First-principles data

When triclinic C$_{17}$H$_{16}$OS (space group P-1, #2) is calculated with r²SCAN+rVV10, the conduction-band effective mass at 6° from the a axis is 2.5 m0, the effective electron mass at 12° to the [011] direction is 16 m0 and the effective electron mass at 14° to the [01−1] direction is 39 m0.
We ran DFT-r2SCAN on Ti8AlC4 (space group I4/m) and found that its bulk modulus is 154 GPa.
When tetragonal Y$_4$Mg$_3$Rh (space group P4/mmm, #123) is calculated with DFT-r2SCAN, the number of electrons in occupied 4d states per Y atom is 2.3, the barycentre of the filled part of the Y 4d band referenced to the Fermi energy is -1.38 eV, the number of electrons in occupied 4d states per Rh atom is 8.4 and the barycentre of the filled part of the Rh 4d band referenced to the Fermi energy is -2.35 eV.
We ran r²SCAN+rVV10 on cubic KAg$_3$TiS$_4$ (space group P-43m, #215) and found that its avg. Bader charge (K) is 0.85 e, its avg. Bader charge (Ag) is 0.38 e, its avg. Bader charge (Ti) is 1.74 e and its avg. Bader charge (S) is -0.93 e.
We ran DFT-r2SCAN on tetragonal Ca$_2$ZrIr$_4$Ge$_3$ (space group P-4m2, #115) and found that its Im ε$_{inter}$ at ħω = 3 eV is 15 and its Im ε$_{inter}$ at ħω = 5 eV is 8.2.
We ran DFT-r2SCAN on monoclinic SnGe(PO$_4$)$_2$ (space group C2/m, #12) and found that its V$_{zz}$ at the Sn nucleus is -8.18 ×10²¹ V/m², its η$_Q$(Sn) is 0.41, its V$_{zz}$ at the Ge nucleus is -4.10 ×10²¹ V/m², its η$_Q$(Ge) is 0.37, its unsigned quadrupole coupling constant (QCC) of Ge is 19.4 MHz and its highest Ge NQR frequency is 3.21 MHz.
When orthorhombic LiAlSiO$_4$·H$_2$O (space group Pna2$_1$, #33) is calculated with DFT-HSE06, the computed direct band gap is 6.76 eV and the computed band gap including spin-orbit coupling is 6.69 eV.
When tetragonal SrAg$_2$Sn$_2$ (space group P4/nmm, #129) is calculated with DFT-r2SCAN, the V/N is 25.5 Å³/atom. Measurements on SrAg2Sn2 (I4/mmm) find a volume of 25.58 Å³/atom (diffraction).
When rhombohedral Rb$_3$CeAc$_3$O$_8$ (space group R-3m, #166) is calculated with DFT-r2SCAN, the V$_{zz}$ at the Rb nucleus is -6.97 ×10²¹ V/m², the η$_Q$(Rb) is 0.04, the unsigned quadrupole coupling constant (QCC) of Rb is 22.5 MHz, the highest Rb NQR frequency is 11.3 MHz, the V$_{zz}$ at the Ce nucleus is 23.7 ×10²¹ V/m² and the η$_Q$(Ce) is 0.00.
When tetragonal yttrium orthovanadate (YVO$_4$) (space group P4/nbm, #125) is calculated with DFT-r2SCAN, the average electron effective mass is 1.50 m0.
When monoclinic SrCuMgF$_6$ (space group C2/c, #15) is calculated with r²SCAN+U, the V/N is 13.8 Å³/atom.
When tetragonal Ca$_2$YZn (space group P4mm, #99) is calculated with DFT-r2SCAN, the real part of the relative permittivity at 633 nm is -10 and the imaginary part of the relative permittivity at 633 nm is 11.
When monoclinic BaZn$_2$(AsO$_4$)$_2$ (space group P2$_1$/c, #14) is calculated with DFT-r2SCAN, the B/G is 2.92, the compressional wave velocity is 4.28 km/s, the S-wave velocity V$_S$ is 2.08 km/s, the mean sound speed is 2.33 km/s, the θ$_{Debye}$ is 276 K and the minimum lattice thermal conductivity is 0.74 W/(m·K).
We ran r²SCAN with spin–orbit coupling on monoclinic Ba$_2$CaSnTe$_4$ (space group P2/m, #10) and found that its r2SCAN-calculated gap including spin-orbit effects is 1.66 eV.
We ran DFT-r2SCAN on hexagonal Y$_3$Mg$_3$CuGe$_2$ (space group P-62m, #189) and found that its unscreened plasma frequency is 1.36 eV, its square root of the mean-square Fermi velocity is 2.92 ×10⁵ m/s, its ρλ is 87.1 ×10⁻¹⁶ Ω m², its lowest plasma frequency ω$_p$ is 0.98 eV, its maximum plasma energy ħω_p is 1.90 eV and its product of resistivity and electron mean free path along the most favourable axis is 49.4 ×10⁻¹⁶ Ω m².
When 193Ir Mössbauer spectroscopy of orthorhombic CrRhIr$_2$ (space group Amm2, #38) is calculated with DFT-r2SCAN, the site-averaged isomer shift δ$_{IS}$ (rel. to Ir metal) is 0.76 mm/s.